{"compound": "CaMg2N2", "space_group": "No. 164", "method": "r²SCANh", "calculated electronic band gap [eV]": 3.4, "measured": "band gap 3.2 eV (trigonal P-3m1, powder, 300 K, diffuse reflectance)"}
{"compound": "SrPtSn", "space_group": "No. 189", "system": "spin-unpolarized", "method": "r2SCAN", "calculated electronic band gap [eV]": 0.0}
{"compound": "La2NiWO6", "space_group": "No. 2", "method": "r²SCAN+U", "calculated electronic band gap [eV]": 1.8}
{"compound": "NH4I7", "space_group": "No. 160", "method": "HSE06", "calculated electronic band gap [eV]": 2.0}